DFT results

GGA-PBEsol predicts that CuAu-ordered Ga2PAs in P-4m2 has a lowest optical phonon at the zone centre (negative if imaginary) of 85.37 cm⁻¹. HSE06@PBE predicts that La1 O12 Sr3 Ta3 in R3m has a theoretical smallest direct gap of 5.022 eV. vdW-DF gives orthorhombic antimony(III) selenide in Pnma (+1% biaxial strain in the (100) plane) a theoretical smallest direct gap of 1.028 eV. When unstrained Sb2Se3 (orthorhombic, Pnma) is measured, the smallest direct gap is 1.17 eV (298 K). GGA-PBEsol gives beta-YDS in C2/m (+3% biaxial strain in the (001) plane) a hole mass (harmonic mean over directions) of 2.021 m_e, an energy relative to the unstrained cell of 14.24 meV/atom and a mean in-plane stress, positive in tension of 5.839 GPa. rVV10 predicts that C3 Si2 Sn1 in P3m1 has a volume of 13 Å³/atom. GGA-PBE predicts that B8 N7 P1 in Cm (-1.6% uniaxial strain along [100]) has an energy relative to the unstrained cell of 4.331 meV/atom and a uniaxial stress, positive in tension of -12.90 GPa. GGA-PBE gives HfGa in P-6m2 a volume of 20 Å³/atom. Measurements on HfGa (Pbcm) find a volume of 18.35 Å³/atom (diffraction). HSE06@PBE gives ZrSSe in P2/m a theoretical smallest direct gap of 1.363 eV. DFT-LDA gives Bi4 Cd1 Ga4 Ni1 in C222 (at 4.5 GPa) a density of states within about 0.2 eV of the Fermi level of 0.469 states/eV per atom. GGA-PBEsol predicts that vacancy-ordered double perovskite rubidium hexachlorostannate(IV) in Fm3̄m has a theoretical band gap of 2.5 eV. In experiments on it, the optical gap is 4.42 eV (powder, diffuse reflectance). r²SCAN gives Al1 N6 Sc5 in C2/m (+2.25% uniaxial strain along [100]) a theoretical band gap of 0.5 eV. PET-MAD-S 1.6 (machine-learned potential) gives C1 N2 Ta2 W1 in Pm (-1.2% biaxial strain in the (010) plane) an energy relative to the unstrained cell of 7.033 meV/atom and a mean in-plane stress, positive in tension of -7.981 GPa. DFT-LDA predicts that YCoO3 in R-3c has an energy of formation of -2.7 eV/atom. GGA-PBE predicts that CaAl2ZrO6 in R32 has a hole mass (harmonic mean over directions) of 1.006 m_e. GGA-PBEsol gives Rb2TiF6 in P-3m1 a theoretical band gap of 4.9 eV. GGA-PBE predicts that Heusler TiCo₂Sn in Fm3̄m (at 1.5 GPa) has a lattice constant a of 6.069 Å, a density of 8.451 g/cm³, a mean distance to the nearest neighbour of 2.628 Å, a shortest distance from Ti to its first shell of neighbours of 2.628 Å, a longest distance from Ti to its first shell of neighbours of 2.628 Å and a change in volume of -0.887 %. Measurements on TiCo2Sn (AlCu2Mn type, Fm-3m) at ambient pressure find a density of 8.49 g/cm³ (X-ray density). Measurements on TiCo2Sn (Fm-3m) at ambient pressure find a = 6.073 Å (298 K). GGA-PBE gives Mo1 Nb1 Se6 Sn1 in P3m1 a density of states within about 0.2 eV of the Fermi level of 0.416 states/eV per atom. GGA-PBEsol gives Ta2CN in Imm2 (Imm2 order with 75% unlike pairs) a lattice constant a of 2.972 Å, a lattice constant b of 11.42 Å, a lattice constant c of 5.152 Å, a density of 14.73 g/cm³ and a mean distance to the nearest neighbour of 2.215 Å. r²SCAN+rVV10 gives 2H-tungsten(IV) selenide (+2% biaxial strain in the (0001) plane) an energy relative to the unstrained cell of 11.51 meV/atom and a mean in-plane stress, positive in tension of 4.440 GPa. GGA-PBEsol gives PtNiAlAs in Pmn21 a density of states within about 0.2 eV of the Fermi level of 0.318 states/eV per atom. WC predicts that FeCoMnNi in Pmmm (remark: not the ground state) has a net moment of 1.0 μB/atom. In the lab, FeCoMnNi (fcc, Fm-3m) shows a saturation moment per atom of 0.19 μB (as-cast, not at 0 K). GGA-PBEsol predicts that Au1 Co2 Cu3 Sn6 in P312 has a lattice constant a of 7.027 Å, a lattice constant c of 5.127 Å, a density of 9.223 g/cm³, a mean distance to the nearest neighbour of 2.561 Å, a shortest distance from Co to its first shell of neighbours of 2.559 Å and a longest distance from Co to its first shell of neighbours of 2.630 Å. GGA-PBE gives In3P2As in I-4m2 a lattice constant a of 4.257 Å, a lattice constant c of 18.06 Å, a density of 4.884 g/cm³ and a mean distance to the nearest neighbour of 2.597 Å. PET-OMAD-S (machine-learned potential) gives Ru3 Si2 Y1 in P6/mmm (-3% biaxial strain in the (0001) plane, other dimensions held) an energy relative to the unstrained cell of 36.66 meV/atom and a mean in-plane stress, positive in tension of -13.48 GPa.